Simulation summary

formula & symmetry & case & method & result & experiment \\
\hline
ordered CdAl$_{1.5}$Ga$_{0.5}$S$_4$ & No. 5 & ε$_{biax}$ = +1.5% in the (010) plane & r2SCAN meta-GGA & unit-cell edge length a 8.035 Å; lattice parameter b 9.952 Å; unit cell dimension c 8.035 Å; crystallographic density D$_x$ 3.267 g/cm^3; mean nearest-neighbour (NN) spacing 2.302 Å; shortest Cd nearest-neighbour distance 2.562 Å & - \\
HfPtSi & No. 62 & ε$_{biax}$ = +2% in the (001) plane & DFT (PBEsol) & unit-cell edge length a 6.655 Å; lattice parameter b 3.942 Å; unit cell dimension c 7.392 Å; crystallographic density D$_x$ 13.76 g/cm^3; mean nearest-neighbour (NN) spacing 2.546 Å; shortest Hf nearest-neighbour distance 2.728 Å & HfPtSi (Pnma): a = 6.544, b = 3.88, c = 7.5 Å (X-ray diffraction, on the paper's own axes) \\
Al$_2$InGa$_3$Sb$_6$ & No. 157 & - & DFT (PBEsol) & unit-cell edge length a 7.565 Å; unit cell dimension c 7.208 Å; crystallographic density D$_x$ 5.153 g/cm^3; mean nearest-neighbour (NN) spacing 2.667 Å; shortest Sb nearest-neighbour distance 2.647 Å; maximum first-shell bond length around antimony 2.815 Å & - \\
HfZrO4 & R-3m & - & DFT (PBEsol) & unit-cell edge length a 3.566 Å; unit cell dimension c 17.47 Å; crystallographic density D$_x$ 8.638 g/cm^3; mean nearest-neighbour (NN) spacing 2.176 Å & - \\